Computed values

## Ag3PS4 [Pmn21, No. 31], (001) biaxial strain, ε = +1.5%
DFT-PBEsol results
remark: without LO-TO splitting
highest Γ-point phonon frequency: 513 cm-1

## ZrNiAl-type LaPdSn, +1.5% [11-20] uniaxial strain
DFT (LDA) results
mean density of states in a window of roughly ±0.2 eV centred on E_F: 0.303 states/eV per atom

## O4PbSr2 [Cmce, No. 64]
DFT-PBEsol results
electron effective mass: 0.53 m0

## D019 Fe3Sn, +1% [1-100] uniaxial strain
DFT-PBEsol results
mean density of states in a window of roughly ±0.2 eV centred on E_F: 0.649 states/eV per atom
spin polarisation in the vicinity of the Fermi level: -5.91 %
maximum site-projected spin moment: 2.254 μ_B
strain energy: 0.620 meV atom⁻¹
longitudinal stress in uniaxial tension (+) or compression (−): 1.424 GPa
lab value: unstrained Fe3Sn (P63/mmc): ordered moment 2.2 μB (for Fe, saturation magnetisation)

## TaIr [Pnma]
rev-vdW-DF2 results
mean density of states in a window of roughly ±0.2 eV centred on E_F: 0.521 states/eV per atom
E − E(P4/mmm): 25.64 meV atom⁻¹

## Pt6Zn2N [P4/mmm]
DFT-PBEsol results
mean density of states in a window of roughly ±0.2 eV centred on E_F: 0.505 states/eV per atom
G_VRH: 38.71 GPa
Young's modulus E in the Hill approximation: 109.8 GPa
elastic modulus C11: 310.3 GPa
elastic modulus C12: 191.5 GPa
elastic modulus C13: 189.4 GPa

## RbBr3 [P-1], on the lattice of KBr3
hybrid DFT (HSE06) results
remark: without LO-TO splitting
highest Γ-point phonon frequency: 171 cm-1

## Ir2Te [P63/mmc, No. 194]
DFT (r2SCAN) results
remark: without LO-TO splitting
highest Γ-point phonon frequency: 162 cm-1

## Cu2InNi [P4/mmm, No. 123]
MACE-MPA-0 (machine-learned potential) results
G_VRH: 46.30 GPa
Young's modulus E in the Hill approximation: 122.9 GPa
elastic modulus C11: 145.6 GPa
elastic modulus C12: 111.6 GPa
elastic modulus C13: 95.61 GPa
elastic modulus C33: 167.1 GPa

## Ca2Ge6PdPt [Amm2, No. 38]
PET-OMat-S (machine-learned potential) results
compression modulus: 75 GPa

## Cu3Sn4 [C2/m], +3.38% shear strain between [100] and [010]
HSE12 results
mean density of states in a window of roughly ±0.2 eV centred on E_F: 0.296 states/eV per atom
strain energy: 1.966 meV atom⁻¹
shearing stress: 0.967 GPa

## GeLiNaSe4Zn [Pc, No. 7]
DFT (r2SCAN) results
cell volume per atom: 25.6 Å³/atom